Simulation summary

KPdP (P213) by r2SCAN → bulk modulus 60 GPa
Sc2GaSn3 (Amm2) by r2SCAN → bulk modulus 70 GPa
Y2Au2In (P4/mbm) by r2SCAN → bulk modulus 89 GPa
Zn4BeS5 (I-4m2) by r2SCAN → bulk modulus 82 GPa
Na6MgO4 (P63mc) by r2SCAN+rVV10 → bulk modulus 60 GPa
ilmenite-type CuVO3 (R-3) by r2SCAN+rVV10 → bulk modulus 178 GPa
Ca2Zr7O16 (R-3) by r2SCAN → bulk modulus 184 GPa
Ti4Ni2As3 (Amm2) by r2SCAN+rVV10 → bulk modulus 169 GPa
Re2Se3S (P-1) by r2SCAN+rVV10 → bulk modulus 54 GPa
rock salt TlI by r2SCAN+rVV10 → bulk modulus 18 GPa; vs experimental value: TlI (Cmcm): bulk modulus = 17.1 GPa
Cu2InGaS4 (I-4) by r2SCAN → bulk modulus 79 GPa
inverse spinel Zn2SnO4 (Imma) by r2SCAN → bulk modulus 163 GPa; vs experimental value: Zn2SnO4 (inverse cubic spinel, Fd-3m): bulk modulus = 150 GPa (300 K, high-pressure synchrotron powder XRD)
chalcopyrite CuGaSe2 (I-42d) by r2SCAN → bulk modulus 70 GPa; vs experimental value: bulk modulus = 71 GPa (chalcopyrite)
Ta3Nb2B6 (Cmmm) by r2SCAN → bulk modulus 295 GPa
Na4GeO4 (P-1) by r2SCAN → bulk modulus 60 GPa
Pb4Os6O19 (I23) by r2SCAN → bulk modulus 133 GPa
Y4MgCu (F-43m) by r2SCAN → bulk modulus 47 GPa
Rb3Y(BO3)2 (Pnnm) by r2SCAN+rVV10 → bulk modulus 79 GPa
Ba2Zr3S8 (C2/m) by r2SCAN → bulk modulus 52 GPa
Y8ThN6 (R-3) by r2SCAN → bulk modulus 103 GPa
Y2Mo3Ge4 (Pnma) by r2SCAN → bulk modulus 148 GPa
SrAg2Se2 (P-3m1) by r2SCAN → bulk modulus 53 GPa
CsAsTe2 (P21/c) by r2SCAN+rVV10 → bulk modulus 17 GPa
Sc3Ni2 (P4/mbm) by r2SCAN+rVV10 → bulk modulus 98 GPa